Calculated properties

[DFT (PBEsol)] CrIr5 (space group Amm2), (110) surface, 3.4 Å film: calculated bandgap energy = 0.00 eV
[DFT (r2SCAN)] intermetallic HfPd₆Al (space group P4/mmm, no. 123), Zr at the Hf position (ZrHf), 1 out of 4: substitution energy = 0.11 eV
[DFT (PBEsol)] intermetallic SrCa₁₁ (space group P4/mmm, no. 123): near-Fermi-level density of states (DOS, window half-width ≈ 0.4 eV) = 1.189 states/eV per atom
[hybrid DFT (HSE06)] rock salt CdSe, Y at the Cd position (YCd), 1 out of 16 (remark: doubtful: it includes the strain energy of another functional's geometry): substitution energy = -3.86 eV
[DFT (r2SCAN)] D022 NbAl3 (space group I4/mmm), Fe substituting for Al (site 2 of 2), 1 in 27: substitution energy = 1.28 eV
[hybrid DFT (HSE06)] Zr4In2N (space group I41/amd): near-Fermi-level density of states (DOS, window half-width ≈ 0.4 eV) = 0.445 states/eV per atom
[hybrid DFT (HSE06)] KNaAg2I4 (space group I222): E_onset (α = 10 μm⁻¹) = 3.960 eV, reflectance (589 nm) = 11.38 %, 589 nm refractive index = 2.018, optical constant k at λ = 589 nm = 0.000, 193 nm refractive index = 2.139, optical constant k at λ = 193 nm = 0.900
[DFT (PBEsol)] Ba₂MgP₂ (barium magnesium phosphide) (space group Cmc2₁, no. 36), (100) surface plane, film 4.4 angstroms in thickness: surface energy = 0.63 J m⁻²
[DFT (PBEsol)] ScNi4Ga (space group F-43m), neutral Ni vacancy, 24-atom cell: near-Fermi-level density of states (DOS, window half-width ≈ 0.4 eV) = 0.802 states/eV per atom
[DFT (r2SCAN)] IrAl₆Si₂ (iridium aluminum silicide) (space group P6̄2m, no. 189), (101̄0) surface plane, film 17.3 angstroms in thickness: surface energy = 0.84 J m⁻²
[hybrid DFT (HSE06)] intermetallic VIr₃ (101̄0) surface (space group P6₃/mmc, no. 194), film 9.4 angstroms in thickness: near-Fermi-level density of states (DOS, window half-width ≈ 0.2 eV) = 0.460 states/eV per atom
[vdW-DF3-opt2] intermetallic ScAg₈Zn₂, (110)-oriented film, about 8 Å thick, orientation given in the ordered crystal's axes, with gold in place of the outermost silver: vacuum work function = 4.80 eV
[hybrid DFT (HSE06)] orthorhombic GeMgN₂, Zn at the Mg position (ZnMg), 1 out of 8: calculated largest energy gap near the Fermi level = 4.043 eV, calculated HOMO-LUMO gap = 4.043 eV; vs experiment: GeMgN2 (Pna21): band gap 4.28 eV (film, optical transmittance)
[hybrid DFT (HSE06)] Bi₂O₁₀Se₃ (space group C2/c, no. 15), Sb at the Se position (SbSe) (3-fold site), 1 out of 6 (remark: doubtful: two programs disagree under PBEsol): calculated largest energy gap near the Fermi level = 2.000 eV
[BEEF-vdW] ZrNi₆Si₄ (zirconium nickel silicide) (space group P6̄m2, no. 187), Sn at the Si position (SnSi) (6-fold site), 1 out of 12: substitution energy = 1.68 eV
[r²SCAN+rVV10] Co₄PdSe₈ (cobalt palladium selenide) (space group I4̄m2, no. 119), neutral missing Se atom (VSe) (4-fold site), 26-atom supercell, referenced to the pure elements (remark: doubtful: it includes the strain energy of another functional's geometry): E_form = 2.42 eV
[rev-vdW-DF2] intermetallic HfPd₂Ag (space group P4/mmm, no. 123): near-Fermi-level density of states (DOS, window half-width ≈ 0.4 eV) = 0.362 states/eV per atom
[DFT (r2SCAN)] Nb₂Mn₃Si (niobium manganese silicide) (space group P6₃/mmc, no. 194): average volume per atom = 13.5 Å³/atom
[DFT (PBEsol)] Rh₅Zn₄Si (rhodium zinc silicide) (space group P4/mmm, no. 123), (110) surface plane, film 6.2 angstroms in thickness: calculated bandgap energy = 0.00 eV
[vdW-DF-C09] ZrIrIn5 (space group P4/mmm), neutral In vacancy (11-fold site), 28-atom cell: near-Fermi-level density of states (DOS, window half-width ≈ 0.4 eV) = 0.407 states/eV per atom
[DFT (PBEsol)] intermetallic TiNiCu₂ (space group P2₁/m, no. 11): calculated bandgap energy = 0.00 eV
[SevenNet-0 (machine-learned potential)] body-centered cubic V, substitutional W dopant (W_V), 1 out of 32: substitution energy = -0.85 eV
[DFT (PBEsol)] Fe₄Co₃NiB₄ (iron cobalt nickel boride) (space group Amm2, no. 38), neutral missing Fe atom (VFe) (site 2 of 3), 36-atom supercell: near-Fermi-level density of states (DOS, window half-width ≈ 0.4 eV) = 0.929 states/eV per atom, spin polarization near the Fermi level = -29.28 %, total magnetization of the cell = 26.25 μB, highest spin moment of any atom = 2.088 μB
[mBEEF] intermetallic IrRhNiAl₃ (space group P3m1, no. 156), Si at the Al position (SiAl) (next to 3 Ir, 2 Ni and 3 Rh), 1 out of 18: near-Fermi-level density of states (DOS, window half-width ≈ 0.4 eV) = 0.502 states/eV per atom